Computed values

| Compound | Symmetry | Case | Theory | Result | measured |
|---|---|---|---|---|---|
| AlTaO4 | Pbcn | (001) surface | r2SCAN meta-GGA | ionization energy 8.1 eV | - |
| TiNb$_{5}$ | P-3m1 | - | r²SCAN+rVV10 | volume 18 Å³/atom | - |
| GeO$_{2}$ | C2/c | - | r2SCAN meta-GGA | shear modulus 38 GPa; Young's modulus 99 GPa | GeO2 (amorphous): shear modulus = 18 GPa; GeO2 (amorphous, vitreous): Young's modulus = 43.3 GPa (298 K) |
| SbSiTe3 | No. 148 | temperature: 300 | r²SCAN+rVV10 | lattice thermal conductivity along c at 300 K by the Boltzmann equation in r2SCAN 0.76 W/(m K) | thermal conductivity = 1 W/(m K) (polycrystal, 310 K, less the electrons' part) |
| InSbSe$_{3}$ | Pnma | - | HSE06 hybrid DFT | theoretical least direct gap 1.79 eV; theoretical band gap with spin-orbit coupling 1.55 eV | band gap = 0.92 eV (optical measurement) |
| In4Ga3N7 | P31 | temperature: 300 | Boltzmann equation in PET-MAD, on a structure that the potential relaxed and DFT didn't | mean lattice thermal conductivity at 300 K by the Boltzmann equation in a learned potential 25.99 W/(m K); lattice thermal conductivity in its best direction at 300 K by the Boltzmann equation in a learned potential 32.07 W/(m K); lattice thermal conductivity in its worst direction at 300 K by the Boltzmann equation in a learned potential 22.95 W/(m K); ratio of the best direction's lattice thermal conductivity to the worst's at 300 K by the Boltzmann equation in a learned potential 1.40; mean lattice thermal conductivity with one isotope of each element at 300 K by the Boltzmann equation in a learned potential 26.40 W/(m K); mean width of the phonons, as a share of their frequency, at 300 K by the Boltzmann equation in a learned potential 0.29 % | - |
| half-Heusler ScPtSb | F-43m | - | HSE06 hybrid DFT | theoretical least direct gap 1.30 eV | - |
| MgIn$_{3}$SnP$_{5}$ | P2$_{1}$ | - | r²SCAN+rVV10 | net moment 0.0 μB/atom | - |
| NaLiBaGa$_{2}$O$_{2}$N$_{2}$ | P2/m | temperature: 300 | Boltzmann equation in the hybrid HSE06 | mean lattice thermal conductivity at 300 K by the Boltzmann equation in HSE06 5.32 W/(m K); lattice thermal conductivity in its worst direction at 300 K by the Boltzmann equation in HSE06 3.24 W/(m K); ratio of the best direction's lattice thermal conductivity to the worst's at 300 K by the Boltzmann equation in HSE06 2.85; mean width of the phonons, as a share of their frequency, at 300 K by the Boltzmann equation in HSE06 1.50 %; share of the lattice thermal conductivity that is tunnelling between modes at 300 K by the Boltzmann equation in HSE06 5.00 % | - |
| beta-As2Te3 | R-3m | temperature: 300, bands: hse06, carriers: holes, doping: 19 | strained cells' stresses (r²SCAN+rVV10) | longitudinal modulus, as AMSET was given it 64 GPa | - |
| alpha-Na$_{2}$MoO$_{4}$ | - | - | DD-r²SCANH with spin-orbit coupling | excess of the least direct gap over the band gap by DD-r2SCANH 0.01 eV | - |
| PbI$_{2}$ | P6$_{3}$/mmc | temperature: 600, bands: hse06, carriers: holes, doping: 19 | AMSET without the carriers' screening of phonons (r²SCAN's bands fitted to HSE06's, with spin-orbit coupling) | mobility of holes at 600 K by AMSET 2 cm²/(V s); mobility of holes at 600 K by AMSET along the second-best axis 2 cm²/(V s); share of polar phonons in the pure crystal's scattering of holes at 600 K 92 %; rate at which polar phonons scatter holes in the pure crystal at 600 K 522.3 per ps; mobility with 10¹⁹ holes per cm³ at 600 K by AMSET 2 cm²/(V s); conductivity with 10¹⁹ holes per cm³ at 600 K by AMSET 3 S/cm | - |